Benchmark for C6H8Mn3O10P2 (P21/c)

### Volume
| source | value | notes |
|---|---|---|
| r²SCAN+rVV10 | 11.57 Å³/atom | calculated |
| expt. | 11.73 Å³/atom | 293 K, diffraction |